Computed values

Within DFT-HSE06, Sr3MgTa2O9 (space group P-3m1) is found to have a calculated minimum direct band gap of 5.15 eV, a calculated density of 6.84 g/cm3 and an energy relative to competing phases of 11 meV per atom.
Within DFT-HSE06, tetragonal Cu2MgSiS4 (space group I-42m, tetragonal) is found to have a calculated minimum direct band gap of 2.98 eV. Experimentally, Cu2MgSiS4 (Pmn21) has a band gap of 3.2 eV (powder, UV/Vis/NIR diffuse reflectance).
Within DFT-HSE06, cristobalite-like GeSe2 (space group I-42d, tetragonal) is found to have a calculated minimum direct band gap of 2.72 eV and a calculated SOC-corrected band gap of 2.31 eV. As measured, GeSe2 (P21/c) has a band gap of 2.5 eV (crystalline). As measured, GeSe2 (amorphous, glass) has an optical gap of 2.24 eV (approximate).
Dy3GaO6 (space group Cmc21) was studied in DFT-HSE06 (remark: 4f levels left out), where its calculated minimum direct band gap equals 5.47 eV.
Within DFT-HSE06, trigonal CaMg2N2 (space group P-3m1, trigonal) is found to have a calculated minimum direct band gap of 3.25 eV. As measured, CaMg2N2 (P-3m1) has a band gap of 3.2 eV (trigonal P-3m1, powder, 300 K, diffuse reflectance).
Within r2SCANh, orthorhombic HfV2O6 (space group Pbcn, orthorhombic) is found to have a calculated minimum direct band gap of 1.46 eV, a calculated density of 6.87 g/cm3 and an energy relative to competing phases of 14 meV per atom.
Within DFT-r2SCAN, cubic antiperovskite Ca3GeO (space group Pm-3m, cubic) is found to have a calculated minimum direct band gap of 0.24 eV. In experiments on Ca3GeO (Imma), the optical gap is 0.8 eV (from a Tauc plot for a direct gap, at room temperature, by diffuse reflectance, on a pressed powder).
cubic Rb2LiYF6 (space group Fm-3m, cubic) was studied in DFT-HSE06, where its calculated minimum direct band gap equals 9.35 eV and its calculated SOC-corrected band gap equals 9.34 eV.
Within r2SCAN0, rocksalt SrO (space group Fm-3m, cubic) is found to have a calculated minimum direct band gap of 5.94 eV, a calculated density of 5.08 g/cm3 and an energy relative to competing phases of -839 meV per atom. In the lab, it shows a smallest direct gap of 5.79 eV (at X, at an unstated temperature, by optical measurements, on a single crystal) and a density of 5.1 g/cm³ (rock-salt).
Within DFT-HSE06, LaAsO4 (space group I41/a) is found to have a calculated minimum direct band gap of 6.32 eV and a calculated SOC-corrected band gap of 6.31 eV.
orthorhombic Y4Mo4O11 (space group Pbam, orthorhombic) was studied in DFT-HSE06, where its calculated minimum direct band gap equals 0.73 eV.
HfGeTe4 (space group Cmc21) was studied in DFT-HSE06, where its calculated minimum direct band gap equals 0.69 eV and its calculated SOC-corrected band gap equals 0.49 eV. In the lab, it shows an optical gap of 0.6 eV (assuming an indirect gap, at room temperature, from a Tauc plot of absorption).
Within DFT-HSE06, monoclinic In2S5 (space group C2/m, monoclinic) is found to have a calculated minimum direct band gap of 1.45 eV.
Within DFT-HSE06, monoclinic Ag3InI6 (space group C2, monoclinic) is found to have a calculated minimum direct band gap of 2.24 eV and a calculated SOC-corrected band gap of 2.00 eV.
tetragonal Ba2LuCuO4 (space group P4/mmm, tetragonal) was studied in DFT-HSE06, where its calculated minimum direct band gap equals 3.38 eV and its calculated SOC-corrected band gap equals 3.12 eV.
BaPb3Te4 (space group R-3m) was studied in DFT-HSE06, where its calculated minimum direct band gap equals 1.55 eV.
Within DFT-HSE06, trigonal HgCd2Se2S (space group P3m1, trigonal) is found to have a calculated minimum direct band gap of 0.79 eV, a calculated density of 6.09 g/cm3 and an energy relative to competing phases of 11 meV per atom.
Within DFT-HSE06, monoclinic Bi4SeS5 (space group P21/m, monoclinic) is found to have a calculated minimum direct band gap of 1.90 eV and a calculated SOC-corrected band gap of 1.33 eV.
Within DFT-HSE06, wurtzite InP (space group P63mc, hexagonal) is found to have a calculated minimum direct band gap of 1.48 eV and a calculated SOC-corrected band gap of 1.45 eV. When InP (P63mc) is measured, the band gap is 1.42 eV (nanostructure, 300 K, photoluminescence).
Within HSEsol, AlSb (space group F-43m) is found to have a calculated minimum direct band gap of 2.36 eV, a calculated SOC-corrected band gap of 1.45 eV, a calculated density of 4.29 g/cm3 and an energy relative to competing phases of -262 meV per atom. When it is measured, the smallest direct gap is 2.3 eV (zincblende, 0 K, at zone centre), the band gap is 1.63 eV (zincblende) and the density is 4.29 g/cm³ (zincblende, 300 K).
Within HSEsol, monoclinic ScGaO3 (space group C2/m, monoclinic) is found to have a calculated minimum direct band gap of 5.37 eV, a calculated SOC-corrected band gap of 5.36 eV, a calculated density of 4.69 g/cm3 and an energy relative to competing phases of 2 meV per atom.
triclinic Ag8Zn3Sc4VF28 (space group P-1, triclinic) was studied in DFT-HSE06, where its calculated minimum direct band gap equals 0.33 eV.
scheelite-type BaMoO4 (space group I41/a) was studied in DFT-HSE06, where its calculated minimum direct band gap equals 5.56 eV and its calculated SOC-corrected band gap equals 5.55 eV. As measured, BaMoO4 (I41/a) has an optical gap of 4.5 eV (scheelite, powder, ball-milled 5 h at 500 rpm, crystallite size 24 nm, UV-Vis absorption).
yavapaiite-type BaGe(PO4)2 was studied in DFT-HSE06, where its calculated minimum direct band gap equals 6.65 eV and its calculated SOC-corrected band gap equals 6.54 eV.